First-principles data

* AgBiO₂ (space group P4mm), at 6 GPa: GGA-PBE volume per atom 15 Å³ per atom
* TaNb2PO10 (space group Pm): GGA-PBEsol volume per atom 13 Å³ per atom
* TiSn₂S₂Se₄ (space group P3m1), -2% uniaxial strain along [11-20]: CHGNet 0.3.0+D3(BJ) (machine-learned potential) volume per atom 22 Å³ per atom
* InGa₃Te₄ (space group P3m1): PBE+D3(BJ) volume per atom 31 Å³ per atom
* Ba₂HgGa₂O₆ (space group R-3m): GGA-PBEsol volume per atom 17 Å³ per atom
* CuPt (space group P4/mmm), at 4.5 GPa: CHGNet 0.3.0 (machine-learned potential) volume per atom 14 Å³ per atom
* TaPtSi₂ (space group P4/mmm): GGA-PBEsol volume per atom 14 Å³ per atom
* CsCl-type RuSi (space group Pm-3m): PET-MAD-S 1.6 (machine-learned potential) volume per atom 12 Å³ per atom
* SiSn (space group Fm-3m): r²SCAN volume per atom 22 Å³ per atom
* Pb₂ZrTiO₆ (space group P4mm), -2.4% biaxial strain in the (100) plane: GGA-PBE volume per atom 14 Å³ per atom
* NaSb (space group P21/c), -1.6% biaxial strain in the (100) plane: r²SCAN volume per atom 29 Å³ per atom [experimental value: unstrained NaSb (P21/c): volume 29.80 Å³/atom (diffraction)]
* SrTiNi2Zn (space group Amm2), -1% biaxial strain in the (001) plane: GGA-PBEsol volume per atom 18 Å³ per atom
* SrNbAsO₆ (space group P312): MACE-MPA-0 (machine-learned potential) volume per atom 14 Å³ per atom
* SiO₂ (space group Fddd), +2.4% uniaxial strain along [001]: GGA-PBEsol volume per atom 14 Å³ per atom [experimental value: unstrained SiO2 (P3121): volume 12.56 Å³/atom (diffraction)]
* AuGaCl₄ (space group C2/m), at 3 GPa: CHGNet 0.3.0+D3(BJ) (machine-learned potential) volume per atom 21 Å³ per atom
* Si₃Ge₅ (space group Pmm2), -1.5% biaxial strain in the (100) plane: r²SCAN volume per atom 21 Å³ per atom
* TiN: DFT-LDA volume per atom 9 Å³ per atom [experimental value: volume 9.51 Å³/atom (diffraction)]
* TaWCo₃Cu (space group R3m): DFT-LDA volume per atom 12 Å³ per atom
* GaAl₂Sb₂As (space group P3m1), +3% biaxial strain in the (10-10) plane: GGA-PBE volume per atom 29 Å³ per atom
* Ti₂N₂O (space group Cmc2₁): SevenNet-0 (machine-learned potential) volume per atom 16 Å³ per atom
* TiTaRu₂ (space group Fm-3m), at 6 GPa: GGA-PBE volume per atom 15 Å³ per atom
* TaMoN₂ (space group Imm2), +1.2% uniaxial strain along [010]: GGA-PBEsol volume per atom 10 Å³ per atom
* Ge₃Si₃N₈ (space group P-6): PET-OMAD-S+D3(BJ) (machine-learned potential) volume per atom 11 Å³ per atom
* BaPbTi₂O₆ (space group Pmm2): GGA-PBE (remark: doubtful: it relaxed to a cell whose proportions differ from the given one's by over 8%) volume per atom 14 Å³ per atom